DFT results

DFT-PBE run on HgSiNAs (P3m1, no. 156) (remark: without LO-TO splitting) finished: ω_max(Γ) = 877 cm⁻¹
DFT-PBEsol run on Gd-La-Pd compound GdLaPd4 (F-43m, no. 216) finished: largest local magnetic moment (spin contribution) = 6.766 Bohr magnetons
DFT (LDA) run on ordered In0.25Ga0.75S (P3m1, no. 156) finished: harmonic mean of the directional hole effective masses = 0.363 m0
DFT-PBE run on Sc-Fe-Mn-Sn compound ScFe3Mn3Sn6 (P6mm, no. 183), -0.75% biaxial strain in the (0001) plane finished: calculated Eg = 0.0 eV
PET-OMat-S (machine-learned potential) run on In-Pt-Zn compound InPtZn (Imma, no. 74), -2.4% uniaxial strain along [001] finished: strain energy per atom = 3.777 meV per atom, uniaxial stress σ (positive in tension) = -2.793 GPa
BLYP run on InGaSe2, sheet, +2% biaxial strain in its plane finished: E_vac − E_CBM = 4.9 eV
GW (G₀W₀@PBE) run on YNbO4 (Cmmm) finished: calculated Eg = 3.6 eV; vs measured: YNbO4 (C2/c): band gap = 4.1 eV
revTPSS run on Mg-Pd-Zn compound Mg2PdZn (P4/mmm, no. 123), -0.5% uniaxial strain along [001] finished: near-Fermi-level density of states (DOS, window half-width ≈ 0.2 eV) = 0.296 states/eV per atom
DFT (r2SCAN) run on Ge2SiC (P3m1) finished: near-Fermi-level density of states (DOS, window half-width ≈ 0.2 eV) = 0.378 states/eV per atom, average band velocity magnitude at EF = 6.869 10⁵ m/s
DFT-PBEsol run on TiNbO4 (titanium niobium oxide) (P21, no. 4) finished: avg. NN distance at the Ti site (7 neighbors) = 2.046 Å
PET-OMat-S (machine-learned potential) run on CdPb3SeTe3 (P4/mmm, no. 123) (remark: without LO-TO splitting) finished: ω_max(Γ) = 86 cm⁻¹
r2SCAN+D3(BJ) run on ordered GaTe0.5Se0.5 (R3m, no. 160) finished: mean atomic volume = 27 Å³/atom
DFT-PBEsol run on Cu2CoMnO4 (copper cobalt manganese oxide) (I-4m2, no. 119), -0.5% biaxial strain in the (001) plane finished: magnetic moment = 0.6 μB/atom
DFT-PBEsol run on CrO (chromium oxide) (P42/mmc, no. 131), -0.8% biaxial strain in the (001) plane (remark: doubtful) finished: harmonic mean of the directional hole effective masses = 6.288 m0
MACE-MPA-0 (machine-learned potential) run on rutile SnO2 (P42/mnm), -2% uniaxial strain along [100] finished: mean atomic volume = 12 Å³/atom; vs measured: unstrained SnO2 (P42/mnm): volume = 11.91 Å³/atom (diffraction)
DFT-PBE run on DyMn4Si2 (dysprosium manganese silicide) (P42/mnm, no. 136) finished: enthalpy of formation = -0.4 eV atom⁻¹
DFT-PBEsol run on Mo6InS8 (molybdenum indium sulfide) (R-3, no. 148), -0.75% biaxial strain in the (0001) plane finished: mean atomic volume = 18 Å³/atom
DFT (r2SCAN) run on La-Ni-Ga compound LaNi4Ga (P-6m2, no. 187) finished: mean atomic volume = 15 Å³/atom
PET-OMat-S (machine-learned potential) run on Co-Fe-Ni compound CoFe2Ni (P4mm, no. 99) finished: elastic stiffness coefficient c11 = 300.9 GPa, elastic stiffness coefficient c12 = 68.64 GPa, elastic stiffness coefficient c13 = 131.2 GPa, elastic stiffness coefficient c33 = 253.8 GPa, elastic stiffness coefficient c44 = 65.37 GPa
SevenNet-0 (machine-learned potential) run on orthorhombic GdScO3, -1.5% biaxial strain in the (001) plane finished: strain energy per atom = 4.901 meV per atom, mean in-plane normal stress in the tension-positive convention = -4.149 GPa
rev-vdW-DF2 run on B2NP (P-6m2, no. 187) finished: enthalpy of formation = 0.1 eV atom⁻¹
DFT-PBE run on Co-Ni-Al compound Co4NiAl5 (P4/m, no. 83), -3.6% biaxial strain in the (001) plane, other dimensions held finished: average nearest-neighbor distance = 2.419 Å, d_min(Al–first shell) = 2.416 Å, largest Al–ligand distance in the first coordination shell = 2.862 Å
HSE06@PBE run on Cd3SeTe2 (P3m1) finished: calculated Eg = 0.9 eV
DFT (LDA) run on TaTi3S8 (tantalum titanium sulfide) (P-3m1, no. 164) finished: near-Fermi-level density of states (DOS, window half-width ≈ 0.4 eV) = 0.303 states/eV per atom
DFT-PBEsol run on Mn-Rh-Lu compound MnRh2Lu (Fm-3m, no. 225), on the lattice of MnRh2Ti finished: average nearest-neighbor distance = 2.625 Å, avg. NN distance at the Lu site (8 neighbors) = 2.625 Å
PET-OMat-S (machine-learned potential) run on ZrWN2 (zirconium tungsten nitride) (P-3m1, no. 164) finished: Voigt–Reuss–Hill shear modulus = 194.2 GPa, Hill-averaged Young's modulus = 476.3 GPa, elastic stiffness coefficient c11 = 479.5 GPa, elastic stiffness coefficient c12 = 157.6 GPa, elastic stiffness coefficient c13 = 175.8 GPa, elastic stiffness coefficient c33 = 663.2 GPa
WC run on GeIn2Te4, 2D sheet finished: electron work function = 5.0 eV
DFT (LDA) run on InNbS4 (indium niobium sulfide) (R-3m, no. 166) finished: lowest Γ-point phonon frequency excluding acoustic modes (imaginary reported as negative) = -29.22 cm⁻¹
rVV10 run on ordered GeS0.25Se0.75 (Pm, no. 6), +3.6% uniaxial strain along [100] finished: lowest Γ-point phonon frequency excluding acoustic modes (imaginary reported as negative) = 30.84 cm⁻¹
DFT-PBE run on CSn5 (Imm2, no. 44), at 2 GPa finished: near-Fermi-level density of states (DOS, window half-width ≈ 0.2 eV) = 0.156 states/eV per atom
DFT-PBE run on ordered Mg0.25Cd0.25Zn0.5Te (Pm, no. 6), -0.75% biaxial strain in the (001) plane finished: harmonic mean of the directional hole effective masses = 0.229 m0, strain energy per atom = 0.897 meV per atom, mean in-plane normal stress in the tension-positive convention = -0.523 GPa
PET-OMat-S (machine-learned potential) run on TiWO5 (titanium tungsten oxide) (Pmm2, no. 25) finished: mean atomic volume = 14 Å³/atom